Experiment gives Cs2UO4 (I4/mmm) a density of 6.57 g/cm³ (ceramic, 298 K, theoretical density from X-ray lattice parameters, hot-pressed sample, powder XRD). According to r²SCAN, Cs2UO4 (cesium uranate) (space group I4/mmm, No. 139) has a density of 6.50 g/cm³, an energy above competing phases of -111 meV/atom and a cohesive energy of 5.44 eV/atom. According to r²SCAN, Na2Ga2O(BO3)2 (space group P312, No. 149) has a net moment of 0.00 μB per atom. At the r²SCAN level, LaZn2 (space group P6/mmm, No. 191) shows a largest atomic moment of 0.12 μB, a magnetisation of 0.07 T, a size of the spin polarisation at Fermi level of 26 % and a lead of parallel spins over the best other order of 5.9 meV per magnetic atom. At the r2SCAN+U level, Ba4CrOsTc2O12 (space group P4/mmm, No. 123) shows a net moment of 0.00 μB per atom. At the r2SCAN+U level, CaLuCrO4 (space group Pc, No. 7) shows a density of 6.48 g/cm³. According to r2SCAN+rVV10, Li3AuO3 (space group P4_2/mnm, No. 136) has a shear modulus of 35 GPa and a Young's modulus of 92 GPa. According to r2SCAN, from the elastic constants, MgZrF6 (magnesium hexafluorozirconate) (space group Fm-3m, No. 225) has a longitudinal sound speed of a polycrystal of 6.69 km/s, a shear sound speed of a polycrystal of 3.63 km/s and a Debye temperature from the elastic constants of 452 K. At the PBEsol+U+V (U and V by linear response) level, Li2NiMnO4 (space group P2, No. 3) (element: Mn) shows a largest moment of an atom by PBEsol+U+V of 2.88 μB. At the r2SCAN+U level, MnTi7Ta2O20 (space group Cmmm, No. 65) shows a net moment of 0.00 μB per atom. At the r²SCAN level, Ba2Mn3Sb2Te2 (space group P-4m2) shows a volume of 31.1 Å³ per atom. At the HSEsol level, vacancy-ordered double perovskite potassium hexachloropalladate(IV) (space group Fm-3m, No. 225) shows a calculated band gap of 2.35 eV. According to PBE, Ge (germanium) (space group P6_3/mcm, No. 193) has a net moment of 0.00 μB per atom. At the PBE level, Hf3Nb2Si3 (space group P6_3/mcm, No. 193) shows a volume of 17.6 Å³ per atom. At the r²SCAN level, BiMg2AlSe5 (space group P3m1) shows a density of 5.04 g/cm³, an energy above competing phases of 28 meV/atom and a cohesive energy of 3.47 eV/atom. In experiments on Ag2HgI4 (I-4), the volume is 36.01 Å³/atom (diffraction). According to r²SCAN, Ag2HgI4 (space group I-4) has a volume of 38.2 Å³ per atom. At the r2SCAN+rVV10 level, Rb2Be2PtSe4 (space group C2/m, No. 12) shows a net moment of 0.00 μB per atom. According to a study of an altermagnet's splitting in HSE06 (with r2SCAN's k-mesh correction), Sr2FeInO5 (space group Ima2, No. 46) (remark: from a coarse k-mesh) has a mean altermagnetic splitting in HSE06 of 0.002 eV. At the PBE level, Fe2O(PO4)F (space group Cc, No. 9) shows a calculated least direct gap of 1.70 eV. At the r2SCAN+rVV10 level, Cs2LiScCl6 (space group Fm-3m) shows an energy of formation of -2.47 eV per atom. According to PBE, YTiSeS (space group P6_3mc, No. 186) has a bulk modulus of 97 GPa. According to r²SCAN, LiTi2Pt3As3 (space group P3m1) has a net moment of 0.00 μB per atom. At the r2SCAN+rVV10 level, Rb2CuRhBr6 (space group C2/m, No. 12) shows a density of 5.05 g/cm³ and a cohesive energy of 3.13 eV/atom. At the r2SCAN+rVV10 level, ReTcO5Cl (space group P4/nmm, No. 129) shows a calculated band gap of 0.00 eV. At the HSE06 level, AlGeTe (space group P-3m1, No. 164) shows a calculated least direct gap of 1.54 eV.